When Ir4TeS5 (space group P2_12_12) is calculated with r²SCAN+D4, the cell volume per atom is 16.8 Å³/atom. We ran DFT (PBE) on CsReO4 (space group I4_1/a) (non-spin-polarized) and found that its cell volume per atom is 23.0 Å³/atom. When TlFeSbI6 (space group P-1) is calculated with r²SCAN+rVV10, the cell volume per atom is 39.2 Å³/atom. When CaTiF6 (space group Fm-3m) is calculated with DFT (PBE), the cell volume per atom is 18.0 Å³/atom. When CaTiF6 (R-3m) is measured, the volume is 16.99 Å³/atom (diffraction). When RbBiSe2 (space group R-3m) is calculated with DFT (PBE), the cell volume per atom is 33.1 Å³/atom. We ran r2SCAN meta-GGA on NaLu2AuO4 (space group R-3m) and found that its cell volume per atom is 14.6 Å³/atom. When Ag2TeSe (space group Pca21) is calculated with DFT (PBE), the cell volume per atom is 25.8 Å³/atom. We ran r²SCAN+rVV10 on PbPtS3 (space group Pnma) and found that its cell volume per atom is 20.7 Å³/atom. When Hg3SeS3 (space group P-1) is calculated with r²SCAN+rVV10, the cell volume per atom is 25.1 Å³/atom. We ran r²SCAN+U+rVV10 on CrSbF8 (space group C2/c) and found that its cell volume per atom is 16.6 Å³/atom. When LiCa2Os3 (space group P63/mmc) is calculated with r2SCAN meta-GGA, the cell volume per atom is 18.0 Å³/atom. When NaErSe2 (space group R-3m) is calculated with r²SCAN+rVV10, the cell volume per atom is 24.6 Å³/atom. When EuNi2Si2 (space group I4/mmm) is calculated with DFT (PBE), the cell volume per atom is 15.8 Å³/atom. When Cu2Co3O8 (space group C2/m) is calculated with r2SCAN meta-GGA, the cell volume per atom is 9.4 Å³/atom. We ran DFT (PBE) on TbB3O6 (space group R3) and found that its cell volume per atom is 8.3 Å³/atom. In the lab, TbB3O6 (C2/c) shows a volume of 9.72 Å³/atom (293 K, diffraction). When Ni2GaO4 (space group Imma) is calculated with r²SCAN+U, the cell volume per atom is 10.1 Å³/atom. When BaSiTeO6 (space group P312) is calculated with HSEsol, the cell volume per atom is 13.6 Å³/atom. When Ruddlesden–Popper Sr4Cr3O10 is calculated with r²SCAN+U, the cell volume per atom is 11.9 Å³/atom. When NaMnFeH7 (space group R3m) is calculated with DFT (PBE), the cell volume per atom is 9.4 Å³/atom. We ran r²SCAN+rVV10 on La5C2I9 (space group P-1) and found that its cell volume per atom is 38.0 Å³/atom. When Sc2FeAl (space group Fm-3m) is calculated with r2SCAN meta-GGA, the cell volume per atom is 18.6 Å³/atom. We ran r2SCAN meta-GGA on Sc3GaC (space group Pm-3m) and found that its cell volume per atom is 17.8 Å³/atom. When FeIn2O5H (space group C2/c) is calculated with r²SCAN+rVV10, the cell volume per atom is 10.8 Å³/atom. When Li2ZnB2O5 (space group Cm) is calculated with r2SCAN meta-GGA, the cell volume per atom is 10.0 Å³/atom. We ran r²SCAN+rVV10 on NbWS (space group P4/nmm) and found that its cell volume per atom is 16.4 Å³/atom. When rock-salt LaS (space group Fm-3m) is calculated with r2SCAN meta-GGA, the cell volume per atom is 25.5 Å³/atom. When it is measured, the volume is 24.24 Å³/atom (diffraction). When HClO (space group P2_12_12_1) is calculated with rev-vdW-DF2, the cell volume per atom is 18.4 Å³/atom. When CsOsO3 (space group P6_3/mmc) is calculated with r2SCAN meta-GGA, the cell volume per atom is 18.4 Å³/atom. When NaVWCl6 (space group P312) is calculated with r²SCAN+U, the cell volume per atom is 26.1 Å³/atom. When Bi3Te3Cl2F (space group P31m) is calculated with r²SCAN+rVV10, the cell volume per atom is 32.1 Å³/atom. When Si2NH7 (space group P2_1) is calculated with r²SCAN+D4, the cell volume per atom is 11.1 Å³/atom. When PbBiO2Br (space group Cmcm) is calculated with DFT (PBE), the cell volume per atom is 21.7 Å³/atom.